Calculated properties

compound; space group; system; experimental value; functional; remark; result
ordered Zr0.5Ti0.5Si; Pmmm; at 4 GPa; -; DFT (r2SCAN); -; "DOS near E_F (about ±0.2 eV) 0.442 states/eV per atom; mean magnitude of the group velocity on the Fermi surface 5.362 10⁵ m/s"
Si2CGe; P3m1; -2% biaxial strain in the (10-10) plane; -; DFT (PBE); -; "DOS near E_F (about ±0.2 eV) 0.213 states/eV per atom; average of the two in-plane principal stresses (tension taken as positive) -4.411 GPa"
NbTiBa2O6; P4/mmm; +2% biaxial strain in the (001) plane, other dimensions held; -; optB88-vdW; -; "DOS near E_F (about ±0.2 eV) 0.236 states/eV per atom; E_strain 12.25 meV/atom; average of the two in-plane principal stresses (tension taken as positive) 7.390 GPa"
ZrMoN2; Pnnm; on the lattice of MoRuN2; -; DFT (PBE); -; DOS near E_F (about ±0.2 eV) 0.383 states/eV per atom
ScHfMg2Ca2Ge4; Amm2; -1.6% biaxial strain in the (001) plane; -; DFT (PBEsol); -; "DOS near E_F (about ±0.2 eV) 0.368 states/eV per atom; E_strain 5.541 meV/atom; average of the two in-plane principal stresses (tension taken as positive) -2.655 GPa"
TlCuO2; P63/mmc; at 12 GPa; -; DFT (PBE); doubtful; DOS near E_F (about ±0.2 eV) 0.210 states/eV per atom
Ag5Zr; F-43m; -; -; DFT (PBE); -; DOS near E_F (about ±0.2 eV) 0.651 states/eV per atom
D03 Mn3Si; -; -; ordered moment 0.2 μB (Heusler type, for Mn, Mn II site, approximate); DFT (r2SCAN); -; "DOS near E_F (about ±0.2 eV) 0.450 states/eV per atom; mean magnitude of the group velocity on the Fermi surface 2.850 10⁵ m/s; spin polarization near E_F -89.15 %; maximum spin magnetic moment on a single atom 1.700 μ_B"
Sn2InAuLi4; R-3m; -; -; revPBE; -; DOS near E_F (about ±0.2 eV) 0.312 states/eV per atom
Al6WTi; C2/m; -; -; WC; -; DOS near E_F (about ±0.2 eV) 0.240 states/eV per atom
GaPd2; P-62m; -; -; WC; -; DOS near E_F (about ±0.2 eV) 0.466 states/eV per atom
hexagonal SnPt; -; -1% uniaxial strain along [0001]; -; DFT (r2SCAN); -; "DOS near E_F (about ±0.2 eV) 0.347 states/eV per atom; mean magnitude of the group velocity on the Fermi surface 10.61 10⁵ m/s; E_strain 1.808 meV/atom; uniaxial stress (tension positive) -2.701 GPa"
SnPb; I-4m2; -; -; DFT (PBE); -; "DOS near E_F (about ±0.2 eV) 0.585 states/eV per atom; mean magnitude of the group velocity on the Fermi surface 11.52 10⁵ m/s"
alpha-NiS; P63/mmc; started as P63mc; -; RPBE; -; "DOS near E_F (about ±0.2 eV) 0.685 states/eV per atom; mean magnitude of the group velocity on the Fermi surface 3.238 10⁵ m/s"
CoPt2HfSi4; Pm; on the lattice of TiPt2CoSi4; -; DFT (PBE); -; DOS near E_F (about ±0.2 eV) 0.353 states/eV per atom
double perovskite MoFeBa2O6; Fm-3m; -; ordered moment 4.1 μB (for Fe, 10 K, neutron powder diffraction); DFT (PBEsol); -; "DOS near E_F (about ±0.2 eV) 0.187 states/eV per atom; spin polarization near E_F -100 %; maximum spin magnetic moment on a single atom 3.658 μ_B"
CoCrS2I2; -; sheet, on the lattice of CoCrS2Br2; -; optB88-vdW; -; "DOS near E_F (about ±0.2 eV) 0.393 states/eV per atom; spin polarization near E_F 15.70 %; maximum spin magnetic moment on a single atom 2.942 μ_B"
TaTiMo2Se8; -; sheet; -; DFT (LDA); -; DOS near E_F (about ±0.2 eV) 0.667 states/eV per atom
Mo; Fm-3m; -; -; PBE+SOC; -; "DOS near E_F (about ±0.2 eV) 1.321 states/eV per atom; mean magnitude of the group velocity on the Fermi surface 5.159 10⁵ m/s"
MoB; I41/amd; +3% biaxial strain in the (100) plane, other dimensions held; -; DFT (r2SCAN); -; "DOS near E_F (about ±0.2 eV) 0.354 states/eV per atom; E_strain 41.34 meV/atom; average of the two in-plane principal stresses (tension taken as positive) 20.00 GPa"
RuSnSr2O6; I4/m; -; -; optB86b-vdW; -; "DOS near E_F (about ±0.2 eV) 0.501 states/eV per atom; spin polarization near E_F -99.63 %; maximum spin magnetic moment on a single atom 1.375 μ_B"
TiSTe; -; two-dimensional crystal, +1% uniaxial strain along a shortest lattice vector; -; DFT (r2SCAN); doubtful; DOS near E_F (about ±0.2 eV) 0.264 states/eV per atom
FeLiO2; P63mc; -; -; DFT (PBE); "not the ground state; doubtful"; DOS near E_F (about ±0.2 eV) 0.644 states/eV per atom
LuRh3B2; P6/mmm; -; -; PW91; -; DOS near E_F (about ±0.2 eV) 0.376 states/eV per atom
TaWZrC3; P3m1; -; -; DFT (PBE); -; DOS near E_F (about ±0.2 eV) 0.341 states/eV per atom
SnPtS2Te2; P2/m; -; -; TPSS; -; DOS near E_F (about ±0.2 eV) 0.221 states/eV per atom
MgPt; P213; -; -; LAK; -; DOS near E_F (about ±0.2 eV) 0.374 states/eV per atom
In4Au; Ccce; +1% biaxial strain in the (010) plane; -; SCAN; -; DOS near E_F (about ±0.2 eV) 0.370 states/eV per atom
NbVTe4; -; two-dimensional crystal; -; DFT (PBE); -; "DOS near E_F (about ±0.2 eV) 0.650 states/eV per atom; spin polarization near E_F -0.73 %; maximum spin magnetic moment on a single atom 0.866 μ_B"
InAgCd2; F-43m; -; -; DFT (PBEsol); -; "DOS near E_F (about ±0.2 eV) 0.370 states/eV per atom; mean magnitude of the group velocity on the Fermi surface 12.79 10⁵ m/s"
VTiHf2N4; Cmmm; -; -; RPBE; -; "DOS near E_F (about ±0.2 eV) 0.397 states/eV per atom; spin polarization near E_F -6.27 %; maximum spin magnetic moment on a single atom 1.383 μ_B"
MgReSbBi; I4/mmm; at 1 GPa; -; WC; -; DOS near E_F (about ±0.2 eV) 0.775 states/eV per atom